First-principles data

YSc3GaN5 (I4mm), on the lattice of YSc3InN5 by B3LYP -> calculated smallest direct gap 1.799 eV
La1 Li1 O4 V1 (P4/nmm), magnetic moments reversed on every other (100) plane by r2SCAN+rVV10 (remark: doubtful: the gap is so narrow that the bands may be crossed or inverted) -> calculated smallest direct gap 0.493 eV
cubic ZnS by PBEsol0 -> calculated smallest direct gap 3.828 eV [experiment: band gap = 3.6 eV (sphalerite)]
KLaZr2O6 (I-42m), at 4.5 GPa by DFT-PBE -> calculated smallest direct gap 3.636 eV
ordered ScIn₀.₅Ga₀.₅Se₃ (R3), (0001) plane strained biaxially by +2% by GW (G0W0 from PBE) -> calculated smallest direct gap 1.321 eV
cubic GaP, shear strain of +4.5% between the [110] and [001] directions by DFT (LDA) -> calculated smallest direct gap 1.430 eV [experiment: unstrained GaP (F-43m): smallest direct gap = 2.77 eV (E0 transition)]
Bi1 Sb1 Se1 Te2, two-dimensional structure by DFT-PBEsol -> calculated smallest direct gap 0.982 eV
ordered Sn₀.₅Ge₀.₅Se₀.₅Te₀.₂₅S₀.₂₅ (Pm) by DFT-PBE -> calculated smallest direct gap 0.730 eV
rutile SnO2 (P42/mnm), +3% biaxial strain in the (001) plane by DFT-PBEsol -> calculated smallest direct gap 0.692 eV [experiment: unstrained SnO2 (rutile, P42/mnm): band gap = 3.8 eV (powder, UV-vis-NIR diffuse reflectance)]
Hf1 N4 Si2 (P2₁/m) by LAK -> calculated smallest direct gap 2.936 eV
WMoS4 (P-3m1), -0.5% biaxial strain in the (0001) plane by GFN1-xTB (tight binding) (remark: doubtful: it relaxed to a cell whose proportions differ from the given one's by over 8%) -> calculated smallest direct gap 1.047 eV [experiment: unstrained WMoS4 (alloy, P63/mmc): smallest direct gap = 1.85 eV (photoluminescence)]
Mg1 O3 Zn2 (Cm) by PBE+D3 -> calculated smallest direct gap 1.571 eV [experiment: Mg1 O3 Zn2 (alloy, P63mc): band gap = 3.99 eV (film, optical transmission)]
ordered Hf₀.₂₅Zr₀.₂₅Ti₀.₅O₂ (I4̄), (001) plane strained biaxially by +2.4% by DFT-PBE -> calculated smallest direct gap 3.094 eV
ordered In₀.₅Ga₀.₅N (P3m1) by HSE06@PBE -> calculated smallest direct gap 1.151 eV [experiment: In0.5Ga0.5N (alloy, wurtzite, P63mc): band gap = 1.75 eV (film, 295 K, optical absorption)]
Cl3 Ga4 N3, two-dimensional structure, -2% uniaxial strain along the shortest lattice vector by DFT (LDA) -> calculated smallest direct gap 2.408 eV
ordered In₀.₆Al₀.₄Sb (Imm2) by HSEsol -> calculated smallest direct gap 1.055 eV
Al1 In1 N3 Sc1 (Cm), (001) plane strained biaxially by -3.6% by RPBE -> calculated smallest direct gap 2.144 eV
ZnIn2S4 (Fd-3m), +0.8% uniaxial strain along [111] by DFT-PBE -> calculated smallest direct gap 1.718 eV [experiment: unstrained ZnIn2S4 (hexagonal, P63mc): band gap = 2.4 eV (powder, UV-vis diffuse reflectance)]
Pb1 Te4 Zn3 (P3m1) by HSE06@PBE -> calculated smallest direct gap 1.870 eV
NiAs2 (C2/c) by DFT-HSE06 -> calculated smallest direct gap 1.538 eV [experiment: NiAs2 (β, rammelsbergite, marcasite type, Pnnm): band gap = 0.05 eV (ceramic, thermal gap, approximate, from data at 400-500 K, resistivity vs temperature)]
Na3 O3 Sb1 (I4̄3m) by HSE06@PBE -> calculated smallest direct gap 4.100 eV
O5 Sn1 W1 (Pm), +1.2% strain applied along the [100] axis by DFT-PBE -> calculated smallest direct gap 1.385 eV
Ge5 Si7 (Cm), (001) plane strained biaxially by -1% by HSE06@PBE -> calculated smallest direct gap 1.282 eV
Cd2SSe (P-4m2) by MS2 -> calculated smallest direct gap 1.119 eV
Ge2HfTiO6 (Amm2) by DFT-HSE06 -> calculated smallest direct gap 3.650 eV
ordered AlP₀.₅As₀.₂₅Sb₀.₂₅ (P4̄2m), -2.4% strain applied along the [110] axis by PBE+D3 -> calculated smallest direct gap 0.375 eV
Hf1 O6 Zr2 (I4/mmm) by GW (G0W0 from PBEsol) -> calculated smallest direct gap 5.268 eV
N8 Si3 Zr3 (R3), +2.4% biaxial strain parallel to (0001), zero out-of-plane strain by DFT-r2SCAN -> calculated smallest direct gap 2.818 eV
As1 S1 Sb1 Te2, two-dimensional structure by DFT (LDA) -> calculated smallest direct gap 0.713 eV
As2 Ga3 Sb1 (I4̄m2) by PBE0 -> calculated smallest direct gap 1.191 eV
GaAl7N8 (P3m1) by HSE06@PBE -> calculated smallest direct gap 4.889 eV
Cs1 I6 Rb1 Te1 (F4̄3m), +3% strain applied along the [001] axis by DFT-HSE06 -> calculated smallest direct gap 2.194 eV